| Formula | Space group | System | Method | Atomic volume [Å^3/atom] | measured |
|---|---|---|---|---|---|
| orthorhombic Co2NbB4 | Immm | - | GGA-PBEsol | 8 | - |
| L12 Pt3Hf | - | - | DFT-LDA | 15 | Pt3Hf (P63/mmc): volume 15.83 Å³/atom (diffraction) |
| orthorhombic ordered In0.75Al0.25Sb0.25As0.75 | Pmm2 | 2 GPa | GGA-PBEsol | 27 | - |
| MgTiGa2 | P4/mmm | - | DFT-LDA | 16 | - |
| Ba2AgCuAs2 | P-6m2 | - | SevenNet-0 (machine-learned potential) | 27 | - |
| GaBP2 | R3m | +0.5% biaxial strain in the (10-10) plane | GGA-PBEsol | 16 | - |
| rhombohedral YMg2SbO6 | R-3 | - | r²SCAN+D3(BJ) | 12 | - |
| cubic AuFe4Zr | F-43m | -0.5% isotropic strain within the (001) plane | EAM (force field) | 13 | - |
| tetragonal InSn2Au | P4/mmm | - | r2SCAN meta-GGA | 24 | - |
| tetragonal GaKPo2 | I4/mcm | - | HISS | 35 | - |
| monoclinic ordered BCl0.5Br2.5 | Pm | - | PET-MAD-S 1.6+D3(BJ) (machine-learned potential) | 29 | - |
| orthorhombic PtCoRuW | Pmmm | - | HSE06 hybrid DFT | 14 | - |
| hexagonal manganese disilicide | P6_422 | - | GGA-PBEsol | 11 | - |
| orthorhombic tantalum(V) oxide | Pmmn | uniaxial [010] strain of +1.5% | GAM | 14 | unstrained Ta2O5 (Pmmm): volume 12.73 Å³/atom (diffraction) |
| Ce2O2Se | P-3m1 | - | LDA+U | 19 | - |
| tetragonal Ru3TaGe2 | P4/mmm | uniaxial [001] strain of -1.6% | PET-OMat-S (machine-learned potential) | 15 | - |
| tetragonal Pd4RuCo3Si4 | I-42m | - | r2SCAN meta-GGA | 13 | - |
| CoGa2 | P4/mmm | -2% biaxial strain in the (110) plane | r²SCAN+rVV10 | 14 | - |
| tetragonal Li4Cs2Br5Cl | I-42m | 0.5 GPa | r2SCAN meta-GGA | 28 | - |
| trigonal Sb2AlAs3 | P-3m1 | - | DFT-LDA | 22 | - |
| rhombohedral Cu4KP3 | R-3m | - | HSE12s | 18 | - |
| CoAlSi | P21/m | - | AM05 | 13 | - |
| cubic TaAlPb2O6 | Fm-3m | - | SevenNet-l3i5 (machine-learned potential) | 12 | - |
| tetragonal Ga2SiTe | I-42d | uniaxial [001] strain of -2% | PBEsol+D3 | 25 | - |
| trigonal Pb2In7 | P-31m | - | HSE06 hybrid DFT | 28 | - |
| Zr3Ag3Cu2 | P-62m | - | HSE06 hybrid DFT | 18 | - |
| cubic Ni2LiSb | Fm-3m | - | OFR2 | 13 | - |
| tetragonal Sc2SbSe | P4/mmm | - | r2SCAN meta-GGA | 23 | - |
| hexagonal InKO2 | P6_3/mmc | - | DFT-LDA | 14 | - |
| rock-salt ScSe | Fm-3m | -2% biaxial strain in the (001) plane | HSE06 hybrid DFT | 19 | unstrained ScSe (Fm-3m): volume 20.09 Å³/atom (diffraction) |
| rhombohedral Zn3AgCa2 | R-3m | - | r²SCAN+SOC | 20 | - |
| double perovskite La2MgGeO6 | - | 15 GPa | GGA-PBEsol | 11 | - |